Computed values

Compound  Symmetry  Case  Method  Computed smallest direct gap [eV]  experiment
Cs2 I4 Se1  I4/mmm, no. 139  +3% equibiaxial strain in (001)  PBEsol  1.621  -
wurtsalt ZnZrN2  P3m1, no. 156  -  r2SCAN  3.101  -
Ag1 Ga1 Se1 Te1  Cc, no. 9  at 6 gigapascals  HSE06  1.571  -
Ca1 O8 Te1 Zr2  Cmmm, no. 65  (001) biaxial strain, ε_∥ = +3%, ε_⊥ = 0  r2SCAN  2.758  -
ordered Mg0.5Hg0.5Te  Pmn2_1, no. 31  at 2 gigapascals  LDA  0.540  -
chalcopyrite AgAlS2  -  -1% axial strain in the [001] direction  PBEsol  1.828  unstrained AgAlS2 (I-42d): band gap = 3.13 eV (single crystal, room-temperature gap)
chalcopyrite BeSiN2  I-42d  at 10 GPa  HSE06  4.895  -
cubic perovskite SrSiO3  -  -  HSE06  5.454  -
C2 Hf1 Si1  P6_3mc, no. 186  at 2.5 gigapascals  DD-r2SCANH  1.831  -
CsKS2  Imm2  -  M05-2X  5.073  -
Al3 B1 N3 P1  P3m1, no. 156  with the lattice vectors of Ga3BN3P  LDA  1.230  -
Cu6 Ta1 Te8 V1  P-4m2, no. 115  -  LDA+U  0.881  -
Lu2HfO5  C2/c  -  DD-RSH-CAM  7.734  -
Au1 Cu1 Rb2 Se2  C2/m, no. 12  -1% axial strain in the [001] direction  TASK  2.348  -
Mg4 S1 Se2 Te1  P-4m2, no. 115  +0.8% axial strain in the [110] direction  LDA  1.933  -
Al1 As3 Ga1 In1  P3m1, no. 156  -  SCAN0  1.810  -